Crystal  Symmetry  System  observed  Functional  Volume [Å3/atom]
diamond-cubic germanium  Fd-3m, No. 227  at 8 GPa  Ge (Fd-3m) at ambient pressure: volume 22.63 Å³/atom (298 K, diffraction)  PBEsol  21